orthorhombic SnSe (space group Pnma); LAK; theoretical band-gap energy 1.13 eV [experimental value: band gap = 0.9 eV (Pnma, indirect)]
Ti5Al2C3 (space group R-3m), -1% uniaxial strain along [1-100]; GGA-PBEsol; mean atomic volume 12.8 Å³/atom
NbSSe (space group P6̄m2); GGA-PBEsol (remark: doubtful); density of states within about 0.4 eV of the Fermi energy 0.693 states/eV per atom
ordered In₀.₂₅Ga₀.₇₅Sb (space group Pmm2); RPBE+D3 (remark: doubtful: it includes the strain energy of another functional's geometry); E_form -0.16 eV/atom
AlBN₂ (space group P3m1); GGA-PBEsol (remark: doubtful); me* 0.65 m0
ordered Ga₀.₄Al₀.₆As (space group R3m); DFT-LDA; me* 0.07 m0
Hf₂Si₂PI (space group P4mm); PET-OMAD-S (machine-learned potential); mean atomic volume 19.6 Å³/atom
InCuO (space group Cmme); LAK; density of states within about 0.4 eV of the Fermi energy 0.142 states/eV per atom
SnS, sheet, at the lattice parameters of SnSe; DFT-LDA; electron affinity χ 3.76 eV
Sn₂HfZrO₆ (space group P4mm); GGA-PBE (remark: doubtful: it includes the strain energy of another functional's geometry); E_form -2.56 eV/atom
Hf3ZrN4 (space group C2/m), +1.5% uniaxial strain along [010]; PET-OMat-S (machine-learned potential); E(ε) − E(0) 2.556 meV atom⁻¹; axial stress under uniaxial loading (tensile positive) 4.574 GPa
ordered ZnS₀.₅Se₀.₅ (space group Cm); MS2; directional harmonic mean hole mass ⟨1/mh*⟩⁻¹ 0.396 m0
ordered Ga₀.₅Al₀.₅N (space group P3m1); GGA-PBE; E_form -0.90 eV/atom
InGa₂AlO₆ (space group R3), R3-type order, 46% pairs of dissimilar atoms; MACE-MPA-0 (machine-learned potential); E_form -2.15 eV/atom
PtPdS₄ (space group P2/m); PET-OMat-S (machine-learned potential) (remark: doubtful: it includes the strain energy of another functional's geometry); E_form -0.27 eV/atom
VPtS₄ (space group P2/m), P = 6 GPa; GGA-PBEsol; mean atomic volume 15.9 Å³/atom
GaAl₃P₃As (space group Cm); PBEsol+D3(BJ); directional harmonic mean hole mass ⟨1/mh*⟩⁻¹ 0.273 m0
ordered Cd₀.₅Zn₀.₅O (space group R3m), -1.5% equibiaxial strain in (101̄0); PET-MAD-S 1.6 (machine-learned potential); mean atomic volume 13.7 Å³/atom
CdHgZn₃S₅ (space group R3m), +1.6% equibiaxial strain in (0001); r²SCAN; mean atomic volume 22.3 Å³/atom
NiPSe3 (space group R3); DFT-LDA; theoretical band-gap energy 0.23 eV [experimental value: NiPSe3 (C2/m): optical gap = 1.2 eV]
BiAl₃O₆ (space group Pm); GGA-PBEsol; average of the 4 shortest interatomic distances from the Bi site 2.207 Å
Fe₄RhCo₃ (space group P4/mmm), P = 3 GPa; GGA-PBEsol; mean atomic volume 11.4 Å³/atom
GeBi2Se2Te2, sheet; PW91 (remark: doubtful); ionization potential (IP) 5.27 eV
Zn3SSeTe (space group P3m1); GGA-PBE; single-crystal elastic constant C13 30.77 GPa; single-crystal elastic constant C33 104.6 GPa; single-crystal elastic constant C44 22.69 GPa; ν_VRH 0.291; longitudinal sound speed in the polycrystalline material 4.238 km s⁻¹; vt (polycrystal) 2.301 km s⁻¹
fluorite CdF₂ (space group Fm3̄m), -4.5% uniaxial strain parallel to [110]; GGA-PBEsol (remark: without LO-TO splitting); highest-frequency Γ mode without LO–TO splitting 314 cm⁻¹ [experimental value: unstrained CdF2 (Fm-3m): highest zone-centre phonon = 315 cm⁻¹ (300 K, Raman scattering)]
CaGeMoO₆ (space group P312), at the lattice parameters of SrGeMoO₆; r²SCAN (remark: doubtful); directional harmonic mean hole mass ⟨1/mh*⟩⁻¹ 2.927 m0
Sc2ZnAl (space group P4/mmm); GGA-PBEsol; E_form -0.44 eV/atom
ScAlO₃ (space group R3m); GGA-PBEsol; me* 1.54 m0
BaCdAsF (space group P4/nmm); GGA-PBEsol; directional harmonic mean hole mass ⟨1/mh*⟩⁻¹ 0.348 m0
ordered Si₀.₅Ge₀.₅ (space group Pmma), -1.2% equibiaxial strain in (100); PW91; E(ε) − E(0) 3.538 meV atom⁻¹; mean in-plane stress (negative in compression) -2.164 GPa
WMoTa₂S₈ (space group P3m1), P = 3 GPa; rev-vdW-DF2; density of states within about 0.4 eV of the Fermi energy 0.317 states/eV per atom
Ta2NbW3 (space group Cmmm), +2% biaxial strain in the (001) plane, other dimensions held; PET-OMAD-S (machine-learned potential); E(ε) − E(0) 19.17 meV atom⁻¹; mean in-plane stress (negative in compression) 8.932 GPa